hexagonal AlNiTi (space group P6₃/mmc, #194) by r²SCAN -> formation energy -0.5 eV/atom
rhombohedral Sn₂NiMgO₆ (space group R3, #146), nonmagnetic calculation by DFT-LDA (remark: doubtful: it includes the strain energy of another functional's geometry) -> energy with respect to the ferromagnetically initialized state 745.1 meV per Ni atom
AlNbO4 (space group P21212), +1% biaxial strain in the (100) plane, other dimensions held by vdW-DF-cx -> theoretical band gap 2.1 eV
Re3Fe3Ga2 (space group Pmmm) by r²SCAN (remark: doubtful) -> power reflection coefficient at 589 nm 58.47 %, index of refraction at 589 nm 3.693, k (589 nm) 3.680, index of refraction at 193 nm 1.742, k (193 nm) 2.217
MgMnTeO6 (space group P312), at 6 GPa by DFT-LDA (remark: not the ground state) -> volume per atom 10 Å³/atom
monoclinic In₂KTlO₂ (space group Cm, #8) by HSE -> DOS within ~0.2 eV of EF 0.059 states/eV per atom
1T-platinum diselenide by TM (remark: doubtful: it relaxed to a cell whose proportions differ from the given one's by over 8%) -> DOS within ~0.2 eV of EF 0.146 states/eV per atom
PbN3Br (space group P21/m) by HSE -> volume per atom 19 Å³/atom
TiWO5 (space group Cm) by r²SCAN -> unit cell dimension a 12.54 Å, b-axis lattice constant 3.792 Å, cell parameter along the c axis 3.884 Å, ρ_calc 5.606 g/cm3, mean nearest-neighbour (NN) spacing 1.808 Å, conventional-cell β 90.47 °
Sc7BiO4Se8 (space group I4mm) by r²SCAN (remark: doubtful: the average over energy may be far from the value at the Fermi level itself, and can even change the other way) -> DOS within ~0.4 eV of EF 0.168 states/eV per atom
trigonal Ca₂ScBa₃O₉ (space group P3̄m1, #164) by CHGNet 0.3.0 (machine-learned potential) -> volume per atom 17 Å³/atom
Fe2PdNi5 (space group Pbam) by EAM (force field) -> bulk modulus K 150 GPa
Ge₂SeTe, two-dimensional (2D) nanosheet by GW (G0W0 from r2SCAN) -> theoretical band gap 1.0 eV
trigonal AlGa₇Te₂Se₆ (space group P3m1, #156), +1% uniaxial deformation along [11̄00] by GLLB-SC -> effective mass of electrons 0.45 m₀
triclinic In₄Ag₄S₆TeSe (space group P1, #1) by PET-MAD-S 1.6 (machine-learned potential) -> isotropic shear modulus μ (Hill approximation) 10.96 GPa, polycrystalline Young's modulus (Hill) 30.27 GPa, Hill-averaged Poisson ratio 0.381, longitudinal wave velocity of the polycrystalline aggregate 3.320 km s⁻¹, aggregate shear-wave velocity VS 1.457 km s⁻¹, ΘD (elastic) 165.5 K
tetragonal Au₂PtSc (space group P4/mmm, #123) by AM05 -> DOS within ~0.2 eV of EF 0.787 states/eV per atom, mean magnitude of the group velocity on the Fermi surface 3.349 10⁵ m/s
CoNi5O8 (space group F-43m), +2% biaxial strain in the (111) plane by HLE17 -> net spin moment 0.8 Bohr magnetons per atom
CaMnTeSO8 (space group P3m1), on the lattice of CaMgTeSO8 by HSE -> largest local spin magnetic moment μ_spin 4.581 μ_B
CoGeO3 (space group R32), no spin by r²SCAN -> DOS within ~0.4 eV of EF 0.749 states/eV per atom, ΔE vs. the FM-initialized calculation 1259 meV per Co atom
cubic copper nitride, (110)-plane biaxial strain: +1.6%, cell clamped out of plane by r2SCAN+D3(BJ)-ATM -> energy difference ΔE with respect to the unstrained lattice 6.036 meV atom⁻¹, mean in-plane normal stress in the tension-positive convention 4.323 GPa
cubic SnSiO₄ (space group F4̄3m, #216) by GGA-PBEsol -> Hill-averaged Poisson ratio 0.406, longitudinal wave velocity of the polycrystalline aggregate 7.318 km s⁻¹, aggregate shear-wave velocity VS 2.915 km s⁻¹, ΘD (elastic) 348.9 K
Li4HF3 (space group Pm-3m), -0.75% uniaxial strain along [111] by r²SCAN (remark: doubtful: the differences between the cells may be largely numerical noise or rounding) -> effective mass of electrons 1.33 m₀
Pb5S2Se2Te (space group C2/m) by PET-OMAD-S (machine-learned potential) -> bulk modulus K 48 GPa
trigonal Zn₂TlKP₂ (space group P3̄m1, #164), at the lattice parameters of RbTlZn₂P₂ by GGA-PBEsol -> mean nearest-neighbour (NN) spacing 2.696 Å, average nearest-neighbor distance at the 18-coordinate K site 3.682 Å
BaCoO2 (space group Cmme), -1.5% biaxial strain in the (010) plane by r²SCAN -> net spin moment 0.0 Bohr magnetons per atom
γ-tellurium dioxide, +1% uniaxial deformation along [001] by HSE -> unit cell dimension a 4.476 Å, b-axis lattice constant 4.915 Å, cell parameter along the c axis 8.958 Å, ρ_calc 5.378 g/cm3, mean nearest-neighbour (NN) spacing 1.862 Å, shortest O–neighbor distance in the first coordination shell 1.849 Å; vs observed: TeO2 (P212121): a = 4.351, b = 4.898, c = 8.576 Å (diffraction, on the paper's own axes); unstrained TeO2 (paratellurite, P41212): density = 6.018 g/cm³ (298 K, X-ray diffraction)
trigonal Al₂ScLaO₆ (space group P3̄m1, #164) by GGA-PBEsol -> harmonic mean of the directional hole effective masses 1.657 m₀, median optical transition energy 8.723 eV
CmPt2 (space group Fd-3m), +0.5% uniaxial strain along [111] by r²SCAN -> net spin moment 2.4 Bohr magnetons per atom
rhombohedral VTa₂WC₃ (space group R3m, #160) by PET-OMat-S (machine-learned potential) -> formation energy -0.4 eV/atom
tetragonal Ba₂AsH (space group P4/nmm, #129) by GGA-PBEsol -> harmonic mean of the directional hole effective masses 0.336 m₀, isotropic shear modulus μ (Hill approximation) 19.55 GPa, polycrystalline Young's modulus (Hill) 49.70 GPa, c11 62.15 GPa, c12 24.55 GPa
tetragonal GaIn₅Co₈Cr₂ (space group I4/mmm, #139) by PBEsol+SOC -> net spin moment 0.5 Bohr magnetons per atom
MgLaAlO4 (space group Aem2) by SevenNet-l3i5+D3(BJ) (machine-learned potential) -> formation energy -3.0 eV/atom